Simulation summary

Ba2CaThH2O4 (space group P2_1/c) by r²SCAN => volume 17.9 Å³ per atom
HfW4N8 (space group P2/m) by r²SCAN => volume 10.4 Å³ per atom
RbCu3Al4O8 (space group R-3m) by r²SCAN => volume 10.5 Å³ per atom
Ba2La2Zn13 (space group R-3m) by r2SCAN+rVV10 => volume 20.5 Å³ per atom
CuMg4O5 (space group Pnnm) by r²SCAN => volume 9.4 Å³ per atom
KCuTe (space group P6_3/mmc) by HSE06 => volume 29.3 Å³ per atom; vs lab value: volume = 28.57 Å³/atom (diffraction)
Ta3AsS6 (space group P6_322) by r²SCAN => volume 18.9 Å³ per atom
Mn9CoAl10 (space group P4/m) by r²SCAN => volume 13.7 Å³ per atom
Cs3Ge13Si4 (space group Fd-3m) by r²SCAN => volume 24.6 Å³ per atom
Bi2Mg23Hg8Te31 (space group Pm) by HSEsol => volume 33.7 Å³ per atom
Li2Cd2S3 (space group R-3m) by r2SCAN+rVV10 => volume 17.9 Å³ per atom
KNb12C8Se8 (space group P3m1) by r²SCAN => volume 18.1 Å³ per atom
LaNb7O19 (space group P-6c2) by r²SCAN => volume 12.6 Å³ per atom; vs lab value: LaNb7O19 (P321): volume = 12.58 Å³/atom (diffraction)
Ta8CuSe2 (space group P-4m2) by r²SCAN => volume 17.9 Å³ per atom
Ir13O26(O2) (space group P2/m) by r²SCAN => volume 10.7 Å³ per atom
LaCuGe (space group P6_3/mmc) by r²SCAN => volume 22.0 Å³ per atom